Ba6Zn7F26 (C2/m): calculated and measured properties

Volume
- calculated, r2SCAN+rVV10: 13.83 Å³/atom
- calculated, r²SCAN: 14.09 Å³/atom
- experiment: 14.16 Å³/atom (diffraction)